Computed values

Cs2Pb2H3Br3 [Pmm2, orthorhombic] was studied in DFT-PBEsol, where its E_form equals -0.6 eV atom⁻¹. In the lab, unstrained FeN (F-43m) shows a volume of 9.99 Å³/atom (diffraction). Within DFT-r2SCAN, zinc-blende FeN [F-43m] (+1% biaxial strain in the (001) plane) is found to have an average volume per atom of 9 Å^3/atom. Within GLLB-SC, RbInTi2O6 [I-42m, tetragonal] (under 4 GPa) is found to have a theoretical direct band gap of 3.726 eV. In experiments on unstrained InP (zinc blende (B3), F-43m), the highest zone-centre phonon is 306.9 cm⁻¹ (confocal micro-Raman). zinc-blende indium phosphide [F-43m, cubic] (-1.5% strain along [110], no Poisson relaxation) was studied in Vashishta (force field) (remark: without LO-TO splitting), where its top zone-centre optical mode equals 333 cm-1. Within vdW-DF, FePtNi2 [R-3m, rhombohedral] is found to have an E_form of 0.0 eV atom⁻¹. Within PET-OMat-S (machine-learned potential), ZnSiN2 (zinc silicon nitride) [P3m1, trigonal] (+2.4% (0001) biaxial strain) is found to have a lowest zone-centre optic mode frequency (negative when imaginary) of 177.4 cm-1. Nb4C3Si [P6_3/mmc, hexagonal] (ε_[0001] = -3%, uniaxial) was studied in r²SCAN+rVV10 (remark: doubtful), where its mean density of states in a window of roughly ±0.4 eV centred on E_F equals 0.330 states/eV per atom. Within DFT-PBEsol, HfTiCN [R3m, rhombohedral] is found to have a ρ_0λ within the basal plane of 9.726 10⁻¹⁶ Ω m² and a ρλ figure of merit for c-axis transport of 9.386 10⁻¹⁶ Ω m². Within DFT-PBE, Ge2Au2Te5 [P-3m1, trigonal] (P-3m1 site ordering, fraction of unlike pairs = 0%) (remark: doubtful: it includes the strain energy of another functional's geometry) is found to have an energy measured from that of the P-3m1 ordering with an unlike-pair fraction of 29% of 2.522 meV per atom. Within PET-MAD-S 1.6 (machine-learned potential), TiMoCN [R3m, rhombohedral] is found to have a VRH shear modulus G of 127.6 GPa, a VRH-averaged elastic modulus E of 331.9 GPa, an elastic stiffness constant C11 of 423.6 GPa, an elastic stiffness constant C12 of 190.4 GPa, an elastic stiffness constant C13 of 207.4 GPa and an elastic stiffness constant C33 of 441.2 GPa. ordered Hf0.8Ti0.2N [I4/mmm, tetragonal] was studied in PET-MAD-S 1.6 (machine-learned potential), where its average volume per atom equals 11 Å^3/atom. Cs3GaP2 [C2/c] was studied in DFT-PBE, where its m_e* equals 0.33 m₀. Within DFT-PBEsol, In5N2As3 [C2, monoclinic] (-1% (001) biaxial strain) is found to have an E_strain of 1.638 meV per atom and a direction-averaged in-plane stress σ_ip (positive for tension) of -1.182 GPa. WCr3N4 [P-6m2] (-2.4% biaxial strain in the (11-20) plane) was studied in DFT-PBE (remark: doubtful), where its average volume per atom equals 8 Å^3/atom. HfTiSi4 [F222] (at 7.5 GPa) was studied in DFT-PBEsol, where its mean density of states in a window of roughly ±0.2 eV centred on E_F equals 0.339 states/eV per atom. perovskite KNiF3 [Pm-3m] (+0.8% biaxial strain in the (001) plane) was studied in RPBE (remark: doubtful), where its average volume per atom equals 14 Å^3/atom.